DFT results

Hf$_{5}$Rh$_{4}$Cu [P4/mmm] by optB88-vdW (remark: doubtful: it includes the strain energy of another functional's geometry) => ΔH$_{f}$ -0.78 eV/atom
(100)-oriented In$_{6}$GaBi$_{2}$ surface [C2/m], thickness t = 9.2 Å by HSE06 => WF 4.00 eV
(11$\bar{2}$0)-oriented LaHfSbO$_{6}$ surface [P312], thickness t = 10.8 Å by r2SCAN => surface formation energy 1.38 J/m^2
MgY$_{2}$Ag$_{5}$ [I4/mmm], substitutional gadolinium impurity at the yttrium site, 1/8 substitution by r2SCAN => DOS within ~0.4 eV of E$_{F}$ 0.508 states/eV per atom, spin polarization P close to the Fermi level 3.92 %, total spin moment per cell 7.537 μB, largest local spin magnetic moment μ$_{spin}$ 7.257 μB
TiNb$_{2}$Zn$_{6}$ [P6/mmm], neutral hydrogen interstitial, 27 atoms per supercell, pure elements as reference by PBEsol => defect formation enthalpy ΔH$_{f}$ -0.08 eV
ordered Sr$_{0.75}$Ca$_{0.25}$O [Cmmm], substitutional sulfur impurity at the oxygen site (next to 2 Ca and 4 Sr), 1/16 substitution by r2SCAN => ΔE$_{sub}$ 2.33 eV
NbSi$_{4}$C$_{5}$ [I$\bar{4}$m2], substitutional nitrogen impurity at the carbon site (site 2 of 3), 1/25 substitution by r2SCAN => a 3.115 angstrom, unit-cell edge length c 22.81 angstrom, average distance from the dopant site to its 4 nearest neighbors 1.915 angstrom, relative change in mean atomic volume -0.520 %
tin(IV) oxide (SnO$_{2}$) [Fd$\bar{3}$m] by LDA => volume 14.4 Å3/atom; vs observed: SnO2 (P42/mnm): volume = 11.97 Å³/atom (diffraction)
CrPd$_{14}$Ga [P4/mmm], neutral chromium on the palladium site (site 2 of 5), 32 atoms per supercell, pure elements as reference by HSE06 (remark: doubtful: it includes the strain energy of another functional's geometry) => defect formation enthalpy ΔH$_{f}$ -0.75 eV
(101)-oriented ZrRh$_{5}$Al$_{4}$ surface [P4/mmm], thickness t = 8.7 Å by HISS => calculated band-gap energy 0.00 eV
SrMgP2O7 [C2] by r2SCAN => volume 12.2 Å3/atom; vs observed: SrMgP2O7 (P21/c): volume = 12.72 Å³/atom (293 K, diffraction)
(100)-oriented Ta$_{3}$Pd surface [Cmmm], thickness t = 6.9 Å by PBEsol => surface formation energy 2.89 J/m^2
CuSiO3 [Pmma], Sn substituting for Si, 25% Sn by GW (G0W0@HSE06) (remark: not the ground state; doubtful: the step to a band edge, which was taken from another method's bands, may not hold here) => calculated width of the largest electronic gap close to E$_{F}$ 4.579 eV, calculated E$_{LUMO}$ − E$_{HOMO}$ 4.579 eV; vs observed: undoped CuSiO3 (dehydrated dioptase, R-3): band gap = 3.52 eV (powder, 300 K, UV-VIS reflectance)
MoRhCo$_{2}$ [P3m1] by HSE06 (remark: doubtful: it includes the strain energy of another functional's geometry) => ΔH$_{f}$ -0.02 eV/atom
(100)-oriented UPS surface [P4/nmm], thickness t = 14.8 Å by LDA (remark: doubtful: it includes the strain energy of another functional's geometry) => surface formation energy 1.61 J/m^2
Ba$_{3}$NF$_{3}$ [P2$_{1}$/m], substitutional arsenic impurity at the nitrogen site, 1/4 substitution by MACE-MPA-0 (machine-learned potential) => ΔE$_{sub}$ -0.53 eV
theta-Al$_{2}$Cu, substitutional antimony impurity at the aluminum site, doped with 6.25% antimony by TM => DOS within ~0.4 eV of E$_{F}$ 0.304 states/eV per atom
(100)-oriented SnTe$_{3}$ surface [P4/nmm], thickness t = 11.0 Å by PBEsol+D3 => WF 4.34 eV
Hg3As2Cl2 [P-1] by HSE06+D3(BJ) => calculated width of the largest electronic gap close to E$_{F}$ 1.384 eV, calculated E$_{LUMO}$ − E$_{HOMO}$ 1.384 eV
YAgO [P4/nmm] by r2SCAN => volume 18.4 Å3/atom
Sc$_{4}$Ru$_{3}$Si [P4/mmm] by r2SCAN => DOS within ~0.4 eV of E$_{F}$ 0.494 states/eV per atom
tetragonal double perovskite strontium zinc tungstate, substitutional scandium impurity at the strontium site, 1/6 substitution by PBEsol => calculated E$_{LUMO}$ − E$_{HOMO}$ 0.000 eV
Hg$_{4}$Zn$_{3}$Se$_{2}$Te$_{5}$ [Cm], substitutional gallium impurity at the mercury site (site 3 of 4), 1/12 substitution by r2SCAN => ΔE$_{sub}$ -0.20 eV
KAlS$_{2}$ [C2], substitutional lead impurity at the aluminum site (site 2 of 2), 1/8 substitution by PBEsol => total spin moment per cell 1 μB, largest local spin magnetic moment μ$_{spin}$ 0.215 μB